First-principles data

formula, space group, case, method, result, measured
Bi2Ca3Ge3O12, Ia-3d, temperature: 300, Boltzmann equation in PBEsol, "average lattice thermal conductivity at 300 K from the Boltzmann transport equation (PBEsol) 1.46 W m⁻¹ K⁻¹; lattice thermal conductivity along the least conductive direction at 300 K (BTE, PBEsol) 1.46 W m⁻¹ K⁻¹; ratio of κ_ph in the most conductive direction to that in the least conductive (300 K, Boltzmann equation, PBEsol) 1.00; average fractional linewidth Γ/ω at T = 300 K from the phonon BTE with PBEsol force constants 4.9 %; fraction of lattice thermal conductivity due to wave-like tunneling at 300 K from the Boltzmann transport equation with PBEsol 53 %", -
rhombohedral perovskite AlLaO3, -, "temperature: 300, grain: 20", Boltzmann equation in PBEsol, "average lattice thermal conductivity at 300 K from the Boltzmann transport equation (PBEsol) 7.93 W m⁻¹ K⁻¹; lattice thermal conductivity along the least conductive direction at 300 K (BTE, PBEsol) 7.24 W m⁻¹ K⁻¹; ratio of κ_ph in the most conductive direction to that in the least conductive (300 K, Boltzmann equation, PBEsol) 1.28; average fractional linewidth Γ/ω at T = 300 K from the phonon BTE with PBEsol force constants 2.3 %; fraction of lattice thermal conductivity due to wave-like tunneling at 300 K from the Boltzmann transport equation with PBEsol 9 %; average lattice thermal conductivity for a grain size of 20 nm at 300 K (BTE, PBEsol) 5.77 W m⁻¹ K⁻¹", "thermal conductivity = 11.5 W/(m K) (295 K, dc heated bar)"